{"formula": "CoNi₄Si₁₀", "sg": "R3̄m", "xc": "SevenNet-0 (machine-learned potential)", "GH [GPa]": 20.20, "Young's modulus E in the Hill approximation [GPa]": 58.01, "c11 [GPa]": 183.7, "c12 [GPa]": 135.3, "c13 [GPa]": 129.8, "c33 [GPa]": 192.3}
{"formula": "vacancy-ordered double perovskite Cs2WCl6", "sg": "Fm-3m", "xc": "SevenNet-l3i5 (machine-learned potential)", "GH [GPa]": 3.34, "Young's modulus E in the Hill approximation [GPa]": 8.99, "c11 [GPa]": 12.55, "c12 [GPa]": 8.22, "c44 [GPa]": 4.48, "Poisson's ratio from the Hill-averaged bulk and shear moduli": 0.345}
{"formula": "CrN", "sg": "I4/mmm", "xc": "rVV10", "GH [GPa]": 146.4, "Young's modulus E in the Hill approximation [GPa]": 365.1, "highest spin moment of any atom [μB]": 2.064, "Poisson's ratio from the Hill-averaged bulk and shear moduli": 0.247, "longitudinal sound velocity vl (polycrystalline) [km s⁻¹]": 8.485, "transverse wave speed cT in a polycrystalline solid [km s⁻¹]": 4.920, "observed": "CrN (Fm-3m): Young's modulus 400 GPa (298 K), Poisson's ratio 0.22 (film); CrN (orthorhombic, Pnma): ordered moment 2.4 μB (for Cr)"}
{"formula": "CuAu-ordered GaSb₀.₅As₀.₅", "xc": "SevenNet-0 (machine-learned potential)", "GH [GPa]": 18.00, "Young's modulus E in the Hill approximation [GPa]": 47.72, "c11 [GPa]": 70.51, "c12 [GPa]": 26.24, "c13 [GPa]": 36.49, "c33 [GPa]": 71.52}
{"formula": "InGaSb2", "sg": "P3m1", "xc": "DFT-PBE", "remark": "doubtful", "GH [GPa]": 22.51, "Young's modulus E in the Hill approximation [GPa]": 56.76, "c11 [GPa]": 71.57, "c12 [GPa]": 26.03, "c13 [GPa]": 18.57, "c33 [GPa]": 86.85}
{"formula": "anatase HfO₂", "xc": "SevenNet-0 (machine-learned potential)", "GH [GPa]": 48.05, "Young's modulus E in the Hill approximation [GPa]": 132.0, "energy relative to the Pca21 phase [meV per atom]": -16.59, "Poisson's ratio from the Hill-averaged bulk and shear moduli": 0.374, "longitudinal sound velocity vl (polycrystalline) [km s⁻¹]": 5.397, "transverse wave speed cT in a polycrystalline solid [km s⁻¹]": 2.423, "observed": "HfO2 (P21/c): shear modulus 109.2 GPa (powder, sonic resonance at room temperature); HfO2 (phase not stated): Young's modulus 220 GPa, Poisson's ratio 0.25 (bulk value)"}
{"formula": "ordered NiIn₁.₅Al₀.₅", "sg": "Cmmm", "xc": "PET-OMat-S (machine-learned potential)", "GH [GPa]": 32.85, "Young's modulus E in the Hill approximation [GPa]": 86.77, "Poisson's ratio from the Hill-averaged bulk and shear moduli": 0.321, "longitudinal sound velocity vl (polycrystalline) [km s⁻¹]": 4.173, "transverse wave speed cT in a polycrystalline solid [km s⁻¹]": 2.144, "θD from elastic constants [K]": 268.2}
{"formula": "InGaAl2S6", "sg": "P-3m1", "xc": "MACE-MPA-0 (machine-learned potential)", "GH [GPa]": 31.86, "Young's modulus E in the Hill approximation [GPa]": 85.21, "c11 [GPa]": 126.4, "c12 [GPa]": 85.79, "c13 [GPa]": 50.29, "c33 [GPa]": 160.8}
{"formula": "Nb₃W₃Al₂", "sg": "Pmm2", "xc": "PET-MAD-S 1.6 (machine-learned potential)", "GH [GPa]": 103.1, "Young's modulus E in the Hill approximation [GPa]": 258.2, "Poisson's ratio from the Hill-averaged bulk and shear moduli": 0.253, "longitudinal sound velocity vl (polycrystalline) [km s⁻¹]": 5.258, "transverse wave speed cT in a polycrystalline solid [km s⁻¹]": 3.025, "θD from elastic constants [K]": 394.5}
{"formula": "Cd₂GeSiN₄", "sg": "P2₁", "xc": "PET-OMAD-S (machine-learned potential)", "GH [GPa]": 77.58, "Young's modulus E in the Hill approximation [GPa]": 201.4, "Poisson's ratio from the Hill-averaged bulk and shear moduli": 0.298, "longitudinal sound velocity vl (polycrystalline) [km s⁻¹]": 6.506, "transverse wave speed cT in a polycrystalline solid [km s⁻¹]": 3.488, "θD from elastic constants [K]": 500.8}
{"formula": "ordered AlP₀.₅As₀.₅", "sg": "P3m1", "xc": "GFN1-xTB (tight binding)", "GH [GPa]": 32.96, "Young's modulus E in the Hill approximation [GPa]": 85.21, "c11 [GPa]": 116.7, "c12 [GPa]": 51.74, "c13 [GPa]": 35.47, "c33 [GPa]": 137.2}
{"formula": "Nb2Zr2C3N", "sg": "R-3m", "xc": "PET-MAD-S 1.6 (machine-learned potential)", "GH [GPa]": 146.4, "Young's modulus E in the Hill approximation [GPa]": 363.8, "c11 [GPa]": 433.8, "c12 [GPa]": 131.6, "c13 [GPa]": 152.0, "c33 [GPa]": 382.8}